First-principles data

Compound, Space group, System, Method, Remark, Result, lab value
2H-lead diiodide, P-3m1, "free-standing 2D crystal, 2-layer slab", DFT-PBEsol, -, calculated minimum vertical band gap 2.378 eV, "bulk PbI2 (P-3m1): band gap = 2.55 eV (a direct gap, at about 4 K, from the exciton series)"
Pt6STe5, Cm, -, PET-MAD-S 1.6 (machine-learned potential), without LO-TO splitting, highest Γ-point phonon frequency 289 cm-1, -
TiVO4, Cmmm, "neutral titanium vacancy, 24-atom supercell", AM05, "doubtful: the average over energy may be far from the value at the Fermi level itself, and can even change the other way", DOS within ~0.4 eV of EF 0.060 states/eV per atom, -
ZnGePAs(11-20) slab, R3m, 4.0-Å-thick slab, DFT-PBE, -, E_vac − E_VBM 5.52 eV, -